## Sc3InN4 (C2/m), (010) surface, 4.9 Å film
DFT-PBE results
mean nearest-neighbour distance: 2.188 angstrom
film thickness (nucleus to nucleus): 3.395 angstrom
shortest interatomic distance d$_{min}$: 2.091 angstrom

## IrRh (Pmmm), (110) surface, 8.9 Å film
DFT-PBE results
work function φ: 5.34 eV

## C$_{4}$Si$_{3}$Ta(11-20) slab (No. 156), 4.7 Å film
PET-OMat-S (machine-learned potential) results
specific surface energy: 2.21 J/m^2

## AgBiO3 (R-3)
PBEsol+D3(BJ) results
remark: doubtful: it includes the strain energy of another functional's geometry
enthalpy of formation: -0.64 eV atom⁻¹

## CoAg (P-6m2), (11-20) surface, 8.1 Å film
DFT-PBE results
density of electronic states g(E) within roughly 0.2 eV on either side of the Fermi level: 1.073 states/eV per atom
degree of spin polarisation around E$_{F}$: -67.68 %
maximum local spin moment: 1.810 μB

## AlGa$_{2}$Sb$_{3}$(100) slab (No. 44), 6.6 Å film
DFT-PBE results
valence band maximum below the vacuum level: 4.69 eV

## AlO$_{3}$Y(11-20) slab (No. 167), 10.5 Å film
DFT-PBEsol results
specific surface energy: 1.44 J/m^2

## Hf2TiS6 (P-1)
r2SCAN+D3(BJ) results
lattice constant a: 3.557 angstrom
lattice parameter b: 5.803 angstrom
cell parameter along the c axis: 9.392 angstrom
theoretical density: 5.210 g cm⁻³
mean nearest-neighbour distance: 2.474 angstrom
mean bond length at the Ti site for 6-fold coordination: 2.445 angstrom

## NbP (I41md), (110) surface, 5.9 Å film
rSCAN results
remark: doubtful: it includes the strain energy of another functional's geometry
specific surface energy: 2.27 J/m^2

## HfO$_{8}$TiZr$_{2}$ (No. 82), neutral Zr vacancy (8-fold site), 24-atom cell
DFT-PBEsol results
remark: doubtful: the run may have ended in a false, metastable or unconverged electronic or spin state
total magnetization of the cell: 0.001 μB
maximum local spin moment: 0.001 μB

## HCdOCl (P63mc), (11-20) surface, 9.1 Å film
DFT-PBEsol results
electron affinity χ: 4.12 eV

## ZrSnTi2Se8, sheet
DFT-PBEsol results
work function φ: 5.48 eV

## SrLaGe4 (P6/mmm), (11-20) surface, 8.7 Å film
revPBE results
theoretical electronic band gap: 0.00 eV

## MoN$_{2}$W (No. 194), under +0.75% of biaxial strain in the (0001) plane (on the ordered crystal's own axes)
DFT-PBE results
lattice constant a: 2.876 angstrom
cell parameter along the c axis: 11.47 angstrom

## Ti2Ga (P63/mmc), (10-10) surface, 11.6 Å film
vdW-DF-C09 results
density of electronic states g(E) within roughly 0.2 eV on either side of the Fermi level: 1.446 states/eV per atom

## FeMn(101) slab (No. 123), 7.9 Å film
PET-OMat-S (machine-learned potential) results
specific surface energy: 2.51 J/m^2

## CdMgO2 (R-3m), (10-10) surface, 4.5 Å film
DFT-PBEsol results
mean nearest-neighbour distance: 2.007 angstrom
film thickness (nucleus to nucleus): 4.639 angstrom
shortest interatomic distance d$_{min}$: 1.853 angstrom

## tetragonal zircon BiVO4 (I41/amd), (110) surface, 7.8 Å film
DFT-PBE results
theoretical direct band gap: 2.158 eV

## Si3Ge3N8 (Pm), C substituting for N (site 5 of 8), 6.25% C
PBE0@PBE results
theoretical energy gap between occupied and unoccupied states: 2.564 eV
total magnetization of the cell: 1 μB
maximum local spin moment: 0.228 μB

## Cl$_{6}$NiRb$_{2}$Zn (No. 164)
DFT-r2SCAN results
maximum local spin moment: 1.594 μB

## CdO$_{4}$Zn$_{3}$ (No. 6), substitutional Al impurity at the Cd site, 1 in 4
LDA+U results
theoretical maximum gap around the Fermi energy: 0.723 eV
theoretical energy gap between occupied and unoccupied states: 0.000 eV
measured: CdO4Zn3 (alloy, P63mc): band gap = 2.46 eV (film, near-band-edge luminescence)

## Cr$_{2}$K$_{3}$NaO$_{8}$ (No. 164), substitutional Br impurity at the O site (2-fold site), 12.5% Br
HSEsol results
theoretical energy gap between occupied and unoccupied states: 2.159 eV
total magnetization of the cell: 1 μB
maximum local spin moment: 0.902 μB

## orthorhombic GeS, two-dimensional crystal, 2 layers
rev-vdW-DF2 results
valence band maximum below the vacuum level: 5.12 eV
measured: GeS (orthorhombic (GeS-type, Pnma)): ionisation energy = 5.7 eV (photoemission)

## Pt6SiGe2 (P-6)
PET-OMAD-S (machine-learned potential) results
volume: 14.9 Å3/atom